Computed values

Stillinger-Weber (force field) gives Cd<sub>4</sub>HgSe<sub>2</sub>Te<sub>3</sub> [No. 160] (remark: without LO-TO splitting) a highest phonon wavenumber at q = 0 (without LO–TO splitting) of 242 cm⁻¹.
PBEsol gives Ga<sub>6</sub>Co<sub>5</sub> [No. 71] (under uniaxial strain of +2% in the [100] direction) a V/N of 12.5 Å³ per atom.
Experimentally, C18H12N4 (P-1) at ambient pressure has a volume of 11.19 Å³/atom (295 K, diffraction). PET-OMAD-S+D3(BJ) (machine-learned potential) gives C18H12N4 [P-1] (at 1 GPa) a V/N of 9.5 Å³ per atom.
PBEsol gives VNiO<sub>4</sub> [No. 13] (lattice parameters set to FeVO<sub>4</sub> values) a density of states N(E) averaged over approximately E<sub>F</sub> ± 0.4 eV of 0.473 states/eV per atom, a spin polarization near the Fermi level of 37.40 % and a maximum local spin moment of 0.714 μ_B.
r2SCAN predicts that InLa<sub>2</sub>Si<sub>2</sub> [No. 12] has a formation enthalpy of -0.67 eV per atom.
PET-OMat-S (machine-learned potential) predicts that CuZrMg [No. 129] has a V/N of 18.9 Å³ per atom.
PBEsol+SOC gives NiMnYGe<sub>2</sub> [No. 119] a density of states N(E) averaged over approximately E<sub>F</sub> ± 0.2 eV of 0.836 states/eV per atom, a maximum local spin moment of 2.773 μ_B and a max. abs. orbital moment on a single atom of 0.007 μ_B.
r2SCAN gives Ta<sub>2</sub>TiW<sub>2</sub>C<sub>5</sub> [No. 160] a formation enthalpy of -0.44 eV per atom.
HSEsol gives Hf2SiPTe2 [P-4m2] a density of states N(E) averaged over approximately E<sub>F</sub> ± 0.2 eV of 0.192 states/eV per atom.
PBEsol gives GaAlCa<sub>2</sub>N<sub>2</sub> [No. 99] (lattice parameters set to Ca<sub>2</sub>InGaN<sub>2</sub> values) a reflectivity at 589 nm of 26.03 %, a n(589 nm) of 2.479, an extinction coefficient κ (λ = 589 nm) of 1.141, a n(193 nm) of 1.284 and an extinction coefficient κ (λ = 193 nm) of 1.470.
LDA predicts that Pt<sub>2</sub>Zr<sub>3</sub>Se<sub>10</sub> [No. 12] has a computed minimum direct band gap of 0.336 eV.
MACE-MPA-0 (machine-learned potential) gives Bi<sub>3</sub>Pb<sub>7</sub>O<sub>2</sub> [No. 139] a V/N of 28.5 Å³ per atom.